Ni$_{2}$RhFe (Pmm2, #25) / optB86b-vdW (remark: doubtful: it includes the strain energy of another functional's geometry) / ΔE$_{f}$ -0.04 eV per atom
InAlAsBi (Pm, #6) / DFT (PBE) / mean bond length between the Bi site and its 4 nearest neighbours 2.820 angstrom
Co$_{9}$Rh$_{2}$Ir (P$\bar{6}$2m, #189), (0001) in-plane biaxial strain of +2.25% / DFT-LDA / net magnetic moment μ 1.31 μB per atom
Al$_{2}$YLaO$_{6}$ (I$\bar{4}$2m, #121), uniaxially strained by +1.6% along [100] / HSE06 hybrid DFT / theoretical band-gap energy 5.24 eV
ordered CoNiSi$_{0.5}$Ge$_{1.5}$ (Pm, #6) / SevenNet-l3i5 (machine-learned potential) / softest optical mode frequency at q = 0 (negative if unstable) 112.3 cm-1
SrCo4CrO7 (Cmc21) / PBE+U / ΔE$_{f}$ -1.76 eV per atom
Nb2AlC MAX phase (P63/mmc) / BLYP / atomic volume 15.3 Å³/atom
germanium, free-standing 2D crystal / BLYP / softest optical mode frequency at q = 0 (negative if unstable) -140.6 cm-1
AlGa$_{2}$B$_{3}$N$_{6}$ (R3, #146), under an applied pressure of 3 GPa / r²SCAN+rVV10 / hole eff. mass (directional harmonic avg.) 1.087 m₀
zinc orthosilicate (I4/mmm, #139) / HSE06@PBE / theoretical band-gap energy 3.02 eV; vs lab value: Zn2SiO4 (willemite, R-3): band gap 5.4 eV
Li3Zn (I4/mmm) / PET-MAD-S 1.6 (machine-learned potential) (remark: without LO-TO splitting) / highest optical phonon frequency at Γ 383 cm-1
Cs2LiGaH4F2 (C2/m), -2% uniaxial strain along [001] / PBE+D4 (remark: doubtful) / hole eff. mass (directional harmonic avg.) 0.898 m₀
α-PbF2 (Pnma), +0.5% biaxial strain in the (010) plane / DFT (PBEsol) / conduction-band effective mass 0.87 m₀
CdZnTe2 (R3m) / bond-order (force field) / elastic-constant Debye temperature T$_{D}$ 191.4 K
HgCd$_{2}$S$_{3}$ (P3m1, #156), +2% biaxial (0001) strain at constant perpendicular cell length / DFT (PBE) / average nearest-neighbor distance 2.603 angstrom / shortest center-to-vertex distance in the Cd coordination polyhedron 2.595 angstrom / longest Cd bond length in the first coordination shell 2.612 angstrom
ordered AgGaS$_{0.5}$Se$_{1.5}$ (P3m1, #156), constrained to the In$_{2}$Ga$_{2}$SSe$_{3}$ lattice / HSE06 hybrid DFT / theoretical band-gap energy 0.00 eV
WS2 (Pa-3) / DFT-LDA / atomic volume 16.4 Å³/atom; vs lab value: WS2 (R3m): volume 17.74 Å³/atom (diffraction)
SnPbO$_{2}$, free-standing 2D crystal, +1% equibiaxial in-plane strain / DFT (PBE) / theoretical band-gap energy 2.30 eV
cubic perovskite strontium zirconium oxide / DFT (PBEsol) / atomic volume 14.1 Å³/atom; vs lab value: SrZrO3 (Pnma): volume 13.79 Å³/atom (diffraction)
PdMg (P4/mmm) / WC / C13 97.26 GPa / C33 115.1 GPa / C44 69.09 GPa / isotropic Poisson ratio (VRH) 0.343 / polycrystalline longitudinal sound velocity 4.684 km/s / polycrystalline transverse sound velocity 2.288 km/s
Al$_{16}$Hf$_{3}$Sr$_{3}$ (C2/m, #12) / DFT (PBE) / shortest center-to-vertex distance in the Al coordination polyhedron 2.546 angstrom / longest Al bond length in the first coordination shell 3.337 angstrom
Cd$_{6}$S$_{5}$Se (P3m1, #156) / TASK / conduction-band effective mass 0.20 m₀
WSSe (P$\bar{3}$m1, #164) / PBE+D3(BJ) / atomic volume 18.6 Å³/atom
vanadium mononitride (P$\bar{6}$m2, #187), constrained to the WN lattice / optB88-vdW (remark: doubtful) / density of states within about 0.2 eV of the Fermi energy 0.147 states/eV per atom
chromium diantimonide (Pnnm, #58), constrained to the NiSb$_{2}$ lattice / DFT (PBEsol) / density of states within about 0.2 eV of the Fermi energy 0.617 states/eV per atom / near-E$_{F}$ spin polarization 20.20 % / max. atomic spin moment m$_{s}$ 2.528 μB; vs lab value: unstrained CrSb2 (marcasite/loellingite type, Pnnm): ordered moment 1.94 μB (for Cr, 4 K, neutron diffraction)
ordered ZnS$_{0.5}$Se$_{0.5}$ (P3m1, #156) / r2SCAN meta-GGA / atomic volume 21.1 Å³/atom
Zn3SeTe2 (P3m1) / DFT-LDA / hole eff. mass (directional harmonic avg.) 0.182 m₀ / modulus of rigidity (Hill average) 27.89 GPa / aggregate Young's modulus Y (VRH) 72.49 GPa / C11 103.6 GPa / C12 41.20 GPa
LiMgF$_{3}$ (Pm$\bar{3}$m, #221) / DFT (PBEsol) / D$_{calc}$ 2.535 g/cm^3 / average nearest-neighbor distance 2.093 angstrom / unit-cell parameter a 3.866 angstrom / mean bond length between the Li site and its 12 nearest neighbours 2.734 angstrom
Pu2C3-type dilanthanum tricarbide / DFT (PBEsol) / theoretical band-gap energy 0.00 eV; vs lab value: band gap 0 eV (a metal, no gap)
Sn$_{3}$Co$_{2}$Fe (Cmmm, #65) / r2SCAN meta-GGA / net magnetic moment μ 0.66 μB per atom
SnCO$_{4}$ (I$\bar{4}$, #82) / MACE-MPA-0+D3(BJ) (machine-learned potential) / C44 11.88 GPa / isotropic Poisson ratio (VRH) 0.341 / polycrystalline longitudinal sound velocity 3.573 km/s / polycrystalline transverse sound velocity 1.755 km/s / elastic-constant Debye temperature T$_{D}$ 250.7 K
ScYN2 (P3m1) / DFT (PBEsol) / theoretical band-gap energy 1.16 eV